Calculated properties

Crystal & Symmetry & System & observed & Theory & Remark & Result \\
\hline
trigonal Fe$_3$Co$_2$Pd & P-3m1, no. 164 & - & - & r²SCAN & - & volume 12.3 Å³ per atom \\
tetragonal Os$_2$PO$_5$ & I4$_1$/amd, no. 141 & - & - & HSE06 & doubtful: it includes the strain energy of another functional's geometry & formation energy -1.07 eV per atom \\
orthorhombic ordered Cu$_2$Cd$_{0.5}$Hg$_{0.5}$Br$_4$ & Amm2, no. 38 & - & - & r²SCAN & - & hole mass (harmonic mean over directions) 0.780 m_e; median energy of the optical transitions 5.324 eV \\
tetragonal Ag$_2$CuPS$_4$ & I-42m, no. 121 & - & - & rVV10+U & - & calculated band gap 0.71 eV \\
orthorhombic GeHfO$_4$ & Amm2, no. 38 & - & GeHfO4 (I41/a): volume 10.34 Å³/atom (diffraction) & PBEsol & - & volume 23.5 Å³ per atom \\
Na2NiH4 & I4/mmm & - & - & r²SCAN & - & formation energy -0.23 eV per atom \\
monoclinic strontium aluminate & P2$_1$/m, no. 11 & - & SrAl2O4 (P21): formation enthalpy -3.463 eV/atom (298 K) & PBEsol & - & formation energy -3.12 eV per atom \\
KLa2NbO6 & R3 & - & - & r²SCAN & - & density 5.194 g/cm³; mean distance to the nearest neighbour 2.132 Å; lattice constant a 6.020 Å; lattice constant c 15.46 Å; mean distance from the La site to its 6 nearest neighbours 2.439 Å \\
monoclinic Cr$_2$NbVO$_8$ & P2/m, no. 10 & - & - & HSE06 & - & calculated band gap 0.00 eV \\
ZrSi3 & Pm-3m & - & - & GAM & - & density of states within about 0.4 eV of the Fermi level 0.427 states/eV per atom \\
tetragonal Ba$_2$CuInO$_3$S & P4/nmm, no. 129 & - & - & M06-SX & - & onset of strong absorption (10 per μm) 3.987 eV; reflectance at 589 nm 15.66 %; refractive index at 589 nm 2.309; extinction coefficient at 589 nm 0.008; refractive index at 193 nm 2.338; extinction coefficient at 193 nm 0.693 \\
trigonal ZrMo$_2$SiC$_4$ & P3m1, no. 156 & -0.5% biaxial strain in the (11-20) plane & - & TM & - & density of states within about 0.2 eV of the Fermi level 0.342 states/eV per atom \\
tetragonal ordered SrPt$_2$Ga$_{1.5}$Al$_{0.5}$ & P-4m2, no. 115 & -1% uniaxial strain along [001] & - & PBEsol & - & volume 19.1 Å³ per atom \\
La8P2Te4SeS & C2/m & - & - & HSE06 & - & calculated band gap 0.00 eV \\
tetragonal HgCoC$_4$N$_4$Se$_4$ & I-4, no. 82 & +1.6% biaxial strain in the (001) plane, other dimensions held & - & HISS & - & electron effective mass 4.41 electron masses \\
SrPt2SiGe & I4mm & - & - & PBEsol+SOC & - & density of states within about 0.2 eV of the Fermi level 0.534 states/eV per atom \\
cubic VGe & P2$_1$3, no. 198 & - & - & PET-OMat-S (machine-learned potential) & - & shear modulus (Hill average) 62.18 GPa; Young's modulus (Hill average) 163.7 GPa; elastic constant C11 260.1 GPa; elastic constant C12 92.97 GPa; elastic constant C44 50.94 GPa; Poisson's ratio (Hill average) 0.317 \\
BaCaO2 & P4/mmm & - & - & HSE06 & - & volume 18.0 Å³ per atom \\
BaMg2LaFe & Imma & C2/m order & - & PBEsol & - & volume 27.1 Å³ per atom \\
rhombohedral Be$_3$CdHg$_3$S$_7$ & R3m, no. 160 & - & - & PET-OMAD-S (machine-learned potential) & - & shear modulus (Hill average) 24.20 GPa; Young's modulus (Hill average) 64.70 GPa; elastic constant C11 87.10 GPa; elastic constant C12 42.92 GPa; elastic constant C13 49.81 GPa; elastic constant C33 162.9 GPa \\
C3H3IO2 & Cmce & at 2 GPa & - & r²SCAN+rVV10 & - & electron effective mass 1.75 electron masses \\
W2Hf3C5 & R-3m & - & - & r²SCAN & - & calculated band gap 0.00 eV \\
orthorhombic MnCo$_3$Te$_2$Se$_2$ & Cmm2, no. 35 & - & - & PBEsol+DMFT & - & largest lasting moment of a d shell in the paramagnet 2.428 μB; largest instantaneous moment of a d shell 3.063 μB \\
orthorhombic TlNbF$_8$ & Amm2, no. 38 & - & - & N12 & doubtful & hole mass (harmonic mean over directions) 1.081 m_e \\